EuOH (R-3m), biaxially strained by -4.5% in the (0001) plane by PBEsol → largest spin moment on one atom 6.031 μB, energy relative to the unstrained cell 43.05 meV/atom, mean in-plane stress, positive in tension -12.39 GPa
copper(III) fluoride (C2/m), biaxially strained by -2.4% in the (001) plane by revM06 → largest spin moment on one atom 1.254 μB
Ba2LaRuO6 (R-3) by rev-vdW-DF2+SOC (remark: not the ground state) → largest spin moment on one atom 1.922 μB, largest orbital moment on one atom, in size 0.032 μB [lab value: Ba2LaRuO6 (P-1): ordered moment = 1.96 μB (powder, for Ru, neutron diffraction)]
rhombohedral nickel trifluoride (R-3c) by HSE06 → largest spin moment on one atom 1.127 μB
RuNO2F6 (Cmmm) by optPBE-vdW → largest spin moment on one atom 2.077 μB
wolframite-type nickel molybdate (P2/c), biaxially strained by +2% in the (010) plane by SCAN+rVV10 (remark: not the ground state) → largest spin moment on one atom 1.681 μB [lab value: unstrained NiMoO4 (C2/m): ordered moment = 1.45 μB (for Ni, 1.5 K, neutron powder diffraction)]
Na2AuCoO4 (Cm), biaxially strained by -0.75% in the (100) plane by HSE12s → largest spin moment on one atom 1.842 μB, energy relative to the unstrained cell 0.533 meV/atom, mean in-plane stress, positive in tension -0.822 GPa
2H-VTe2 (P63/mmc) by HSE06+D3(BJ) → largest spin moment on one atom 1.326 μB
NiY2SiO6 (R-3) by PBEsol+U → largest spin moment on one atom 1.731 μB
CoFBr (P21/m), at the lattice parameters of CoFCl by HISS → largest spin moment on one atom 2.690 μB
Cu2CrAlO4 (C2/m) by PBEsol+SOC → largest spin moment on one atom 2.639 μB, largest orbital moment on one atom, in size 0.027 μB
wolframite-type nickel tungstate, biaxially strained by -1.5% in the (100) plane by vdW-DF2 (remark: not the ground state) → largest spin moment on one atom 1.568 μB, energy relative to the unstrained cell 4.323 meV/atom, mean in-plane stress, positive in tension -3.836 GPa [lab value: NiWO4 (P2/c): ordered moment = 2.25 μB (for Ni, by neutron diffraction, on a single crystal)]